compound; symmetry; case; method; result; experimental value
LiMgCuAl; F-43m; -; r²SCAN; volume 15 Å³ per atom; -
NaInSn2; P212121; start: r²SCAN; G0W0@r2SCAN; "least direct gap by G0W0 from r2SCAN 0.73 eV; excess of the least direct gap over the band gap by G0W0 from r2SCAN 0.24 eV"; -
trigonal Ag₂Ca₃P₄Zn₂; P3̄m1; -; r²SCAN; bulk modulus 70 GPa; -
cubic CoTcZr₂; Fm3̄m; (211) slab; r²SCAN; surface energy 2.5 J/m²; -
hexagonal La₁₀Pb₃Sb₃; P6̄2m; -; r2SCAN+rVV10; "density 7.29 g/cm³; energy above competing phases 18 meV/atom; cohesive energy 4.71 eV/atom; states at Fermi level 0.63 per eV per atom"; -
orthorhombic Cs₂LiO₄V; Cmc2₁; -; r²SCAN; volume 19 Å³ per atom; volume = 19.02 Å³/atom (diffraction)
Ni3InN; Pm-3m; (100) surface, no spin; r²SCAN; surface energy 1.3 J/m²; -
Rb2MgBr4; I4/mmm; (001) surface; r2SCAN+rVV10; "adsorption energy of CO by the try's functional -0.207 eV; length of the adsorbed CO's bond 1.128 Å"; -
hexagonal IrSnTh; P6̄2m; -; r²SCAN; bulk modulus 142 GPa; -
YNi4Ge2; P42/mnm; -; r²SCAN; "shear modulus 64 GPa; Young's modulus 168 GPa"; -
hcp Cd; P63/mmc; -; r2SCAN+rVV10; formation energy 0.0 eV per atom; Cd (α): formation enthalpy = -0.14 kcal/mol, or -0.00607 eV/atom (298 K, relative to gamma Cd)
trigonal Ca₃Cu₂P₄Zn₂; P3̄m1; -; r2SCAN+rVV10; bulk modulus 80 GPa; -
cubic Ac₂InTe; Fm3̄m; (331) slab; r²SCAN; surface energy 0.5 J/m²; -
orthorhombic PdSiTi; Pnma; (210) slab; the study of adsorption in BEEF-vdW (on RPBE's structures); "spread of the adsorption energy of H over BEEF-vdW's ensemble 0.08 eV; spread of the adsorption energy of S over BEEF-vdW's ensemble 0.14 eV; spread of the adsorption energy of H less that of S over BEEF-vdW's ensemble 0.17 eV"; -
Ag3SnTe3; R-3; -; r²SCAN; bulk modulus 37 GPa; -
orthorhombic Mo₃Rh₄; Immm; -; r²SCAN; "shear modulus 139 GPa; Young's modulus 360 GPa"; -